compound  symmetry  method  calculated bandgap [eV]  experimental value
PbY2ZrO6  #146  HSE06  4.0  -
Na2CdOF2  #139  GW (G₀W₀@HSE06)  3.2  -
Cd2SeI2  #119  HSE06  2.5  -
Hf2O3  #115  r2SCAN  0.0  -
As2Te3  #173  HSE06  1.3  As2Te3 (amorphous): optical gap 0.82 eV (298 K, Tauc gap)
Zn2InCrS5  Pc  r²SCAN+rVV10  1.4  -
CoIr2O4  #227  r²SCAN+U  1.2  -
Sc3MoN4  #5  HSE06  0.8  -
AlGe2N3  #31  r²SCAN+rVV10  2.5  -
MgV2O3  #71  r²SCAN+U  2.1  -
Cs8MoAs14O4  #5  HSE06  2.1  -
Mg3PN  #167  HSE06  2.4  -
AlPO4  Cmmm  DD-RSH-CAM  7.2  AlPO4 (phase not stated): optical gap 8.1 eV
NiAs-type MgTe  P63/mmc  an optimally tuned hybrid with spin-orbit coupling  1.6  MgTe (phase not stated): band gap 3.6 eV
YCuTe2  #166  HSE06  1.1  YCuTe2 (low-temperature trigonal, P-3m1): band gap 0.6 eV (ceramic)
HgMn2Te2  #139  HSE06  1.6  -